Computed values

| formula | space group | functional | result | measured |
|---|---|---|---|---|
| Cd2Zn4S5Se | #160 | PET-MAD-S 1.6 (machine-learned potential) | elastic constant C44 20.72 GPa; Hill-averaged Poisson ratio 0.332; v_L (polycrystal) 4.657 km s⁻¹; transverse elastic wave velocity in the polycrystal 2.336 km s⁻¹; elastic Debye temperature θ_D 278.6 K | - |
| Ta2Ti2GeSi | #99 | MACE-MPA-0 (machine-learned potential) | elastic constant C44 92.06 GPa; Hill-averaged Poisson ratio 0.282 | - |
| NbRu2Cu | Fm-3m | GGA-PBEsol | elastic constant C44 127.0 GPa; direction-averaged Drude plasma frequency 5.442 eV; ρ_0λ averaged over transport directions 6.810 10⁻¹⁶ Ω m²; Hill-averaged Poisson ratio 0.376 | - |
| Hf2NbCN2 | #139 | PET-OMAD-S (machine-learned potential) | elastic constant C44 142.1 GPa; Hill-averaged Poisson ratio 0.222; v_L (polycrystal) 6.492 km s⁻¹; transverse elastic wave velocity in the polycrystal 3.880 km s⁻¹; elastic Debye temperature θ_D 569.3 K | - |
| NbAl5 | P6322 | PET-MAD-S 1.6 (machine-learned potential) | elastic constant C44 65.57 GPa; Hill-averaged Poisson ratio 0.299; v_L (polycrystal) 6.649 km s⁻¹; transverse elastic wave velocity in the polycrystal 3.559 km s⁻¹; elastic Debye temperature θ_D 470.0 K | - |
| SnSi5 | #119 | GFN1-xTB (tight binding) | elastic constant C44 42.12 GPa; Hill-averaged Poisson ratio 0.303; empirically estimated Vickers hardness 5.567 GPa; v_L (polycrystal) 6.519 km s⁻¹; transverse elastic wave velocity in the polycrystal 3.468 km s⁻¹; elastic Debye temperature θ_D 403.4 K | - |
| Au4CaSb2 | #166 | PET-OMAD-S (machine-learned potential) | elastic constant C44 0.47 GPa; Hill-averaged Poisson ratio 0.456 | - |
| CdHgZn5Se7 | #160 | Stillinger-Weber (force field) | elastic constant C44 22.02 GPa; Hill-averaged Poisson ratio 0.309; v_L (polycrystal) 4.090 km s⁻¹; transverse elastic wave velocity in the polycrystal 2.151 km s⁻¹; elastic Debye temperature θ_D 247.8 K | - |
| CsRb2Br3 | P-3m1 | PET-MAD-S 1.6 (machine-learned potential) | elastic constant C44 10.68 GPa; Hill-averaged Poisson ratio 0.261; v_L (polycrystal) 2.463 km s⁻¹; transverse elastic wave velocity in the polycrystal 1.401 km s⁻¹; elastic Debye temperature θ_D 131.3 K | - |
| FeScF6 | #148 | GGA-PBEsol | elastic constant C44 27.93 GPa; largest atomic spin magnetic moment 4.066 Bohr magnetons; Hill-averaged Poisson ratio -0.088; v_L (polycrystal) 3.919 km s⁻¹; transverse elastic wave velocity in the polycrystal 2.881 km s⁻¹; elastic Debye temperature θ_D 376.8 K | - |
| BaAuCuGe2 | I-4m2 | PET-OMat-S (machine-learned potential) | elastic constant C44 7.52 GPa; Hill-averaged Poisson ratio 0.382; v_L (polycrystal) 3.208 km s⁻¹; transverse elastic wave velocity in the polycrystal 1.401 km s⁻¹; elastic Debye temperature θ_D 167.8 K | - |
| ZnHfN2 | R-3m | PET-MAD-S 1.6 (machine-learned potential) | elastic constant C44 49.96 GPa; Hill-averaged Poisson ratio 0.311 | - |
| MgBeZn2Se4 | #156 | SevenNet-0 (machine-learned potential) | elastic constant C44 20.78 GPa; Hill-averaged Poisson ratio 0.324; v_L (polycrystal) 4.551 km s⁻¹; transverse elastic wave velocity in the polycrystal 2.321 km s⁻¹; elastic Debye temperature θ_D 272.5 K | - |
| GaAsO4 | I-4 | PET-OMat-S (machine-learned potential) | elastic constant C44 24.06 GPa; Hill-averaged Poisson ratio 0.211; v_L (polycrystal) 3.752 km s⁻¹; transverse elastic wave velocity in the polycrystal 2.270 km s⁻¹; elastic Debye temperature θ_D 290.3 K | - |
| W2MoPd | P4/mmm | PET-MAD-S 1.6 (machine-learned potential) | elastic constant C44 86.22 GPa; Hill-averaged Poisson ratio 0.354; v_L (polycrystal) 4.795 km s⁻¹; transverse elastic wave velocity in the polycrystal 2.277 km s⁻¹; elastic Debye temperature θ_D 305.3 K | - |
| TiTa2WN4 | #156 | PET-OMAD-S (machine-learned potential) | elastic constant C44 175.6 GPa; Hill-averaged Poisson ratio 0.240; v_L (polycrystal) 6.556 km s⁻¹; transverse elastic wave velocity in the polycrystal 3.836 km s⁻¹; elastic Debye temperature θ_D 583.5 K | - |
| Ti2IrSi2 | P4/mbm | PET-OMat-S (machine-learned potential) | elastic constant C44 110.2 GPa; Hill-averaged Poisson ratio 0.250; v_L (polycrystal) 6.419 km s⁻¹; transverse elastic wave velocity in the polycrystal 3.707 km s⁻¹; elastic Debye temperature θ_D 499.4 K | - |
| Ti2NiPt | #99 | PET-OMat-S (machine-learned potential) | elastic constant C44 63.98 GPa; Hill-averaged Poisson ratio 0.332 | - |
| In4AlN5 | #119 | GFN1-xTB (tight binding) | elastic constant C44 37.75 GPa; Hill-averaged Poisson ratio 0.323; empirically estimated Vickers hardness 4.886 GPa; v_L (polycrystal) 4.659 km s⁻¹; transverse elastic wave velocity in the polycrystal 2.383 km s⁻¹; elastic Debye temperature θ_D 314.0 K | - |
| BaLaTi2O5 | P4/mmm | MACE-MPA-0 (machine-learned potential) | elastic constant C44 63.55 GPa; Hill-averaged Poisson ratio 0.289; v_L (polycrystal) 6.450 km s⁻¹; transverse elastic wave velocity in the polycrystal 3.513 km s⁻¹; elastic Debye temperature θ_D 486.8 K | - |
| arsenic(III) oxychloride | #129 | SevenNet-0+D3(BJ) (machine-learned potential) | elastic constant C44 5.15 GPa; Hill-averaged Poisson ratio 0.297 | - |
| α-cristobalite silicon(IV) oxide | - | GGA-PBEsol | elastic constant C44 71.08 GPa; Hill-averaged Poisson ratio -0.231; v_L (polycrystal) 5.486 km s⁻¹; transverse elastic wave velocity in the polycrystal 4.228 km s⁻¹; elastic Debye temperature θ_D 546.2 K | C44 = 67.2 GPa (single crystal, Brillouin scattering), Poisson's ratio = -0.16 (α-cristobalite, average over directions), Debye temperature = 475 K (α-cristobalite, calorimetric, low-temperature limit, approximate); SiO2 (amorphous): longitudinal speed of sound = 5900 m/s (silica glass), transverse speed of sound = 3.76 km/s |
| GaAlB3N5 | #160 | SevenNet-l3i5 (machine-learned potential) | elastic constant C44 113.5 GPa; Hill-averaged Poisson ratio 0.299; empirically estimated Vickers hardness 18.70 GPa; v_L (polycrystal) 10.18 km s⁻¹; transverse elastic wave velocity in the polycrystal 5.453 km s⁻¹; elastic Debye temperature θ_D 908.8 K | - |
| W4STe7 | #156 | rVV10 | elastic constant C44 16.33 GPa; Hill-averaged Poisson ratio 0.217 | - |
| Mg2CdBN3 | #194 | GAM | elastic constant C44 27.76 GPa; Hill-averaged Poisson ratio 0.333; v_L (polycrystal) 6.151 km s⁻¹; transverse elastic wave velocity in the polycrystal 3.076 km s⁻¹; elastic Debye temperature θ_D 422.6 K | - |
| Cu2CdI4 | #111 | PET-OMat-S (machine-learned potential) | elastic constant C44 12.87 GPa; Hill-averaged Poisson ratio 0.302; v_L (polycrystal) 2.539 km s⁻¹; transverse elastic wave velocity in the polycrystal 1.353 km s⁻¹; elastic Debye temperature θ_D 138.5 K | - |
| Al3PAs2 | I4/mmm | MACE-MPA-0 (machine-learned potential) | elastic constant C44 36.46 GPa; Hill-averaged Poisson ratio 0.291; v_L (polycrystal) 5.923 km s⁻¹; transverse elastic wave velocity in the polycrystal 3.216 km s⁻¹; elastic Debye temperature θ_D 410.4 K | - |
| tantalum tetratelluride | #124 | GGA-PBEsol | elastic constant C44 11.02 GPa; Hill-averaged Poisson ratio 0.273; v_L (polycrystal) 2.893 km s⁻¹; transverse elastic wave velocity in the polycrystal 1.617 km s⁻¹; elastic Debye temperature θ_D 174.8 K | - |
| CdMgSSe | #115 | PET-MAD-S 1.6 (machine-learned potential) | elastic constant C44 26.45 GPa; Hill-averaged Poisson ratio 0.351; v_L (polycrystal) 4.387 km s⁻¹; transverse elastic wave velocity in the polycrystal 2.101 km s⁻¹; elastic Debye temperature θ_D 238.6 K | - |
| BaLaAu2Sn2 | #164 | SevenNet-0 (machine-learned potential) | elastic constant C44 14.52 GPa; Hill-averaged Poisson ratio 0.342; v_L (polycrystal) 2.808 km s⁻¹; transverse elastic wave velocity in the polycrystal 1.376 km s⁻¹; elastic Debye temperature θ_D 149.0 K | - |
| Cs3Au3P2 | #166 | PET-OMat-S (machine-learned potential) | elastic constant C44 4.04 GPa; Hill-averaged Poisson ratio 0.396; v_L (polycrystal) 1.962 km s⁻¹; transverse elastic wave velocity in the polycrystal 0.814 km s⁻¹; elastic Debye temperature θ_D 84.55 K | - |
| KCaSb | #129 | PET-MAD-S 1.6 (machine-learned potential) | elastic constant C44 7.69 GPa; Hill-averaged Poisson ratio 0.264; v_L (polycrystal) 3.456 km s⁻¹; transverse elastic wave velocity in the polycrystal 1.958 km s⁻¹; elastic Debye temperature θ_D 191.4 K | - |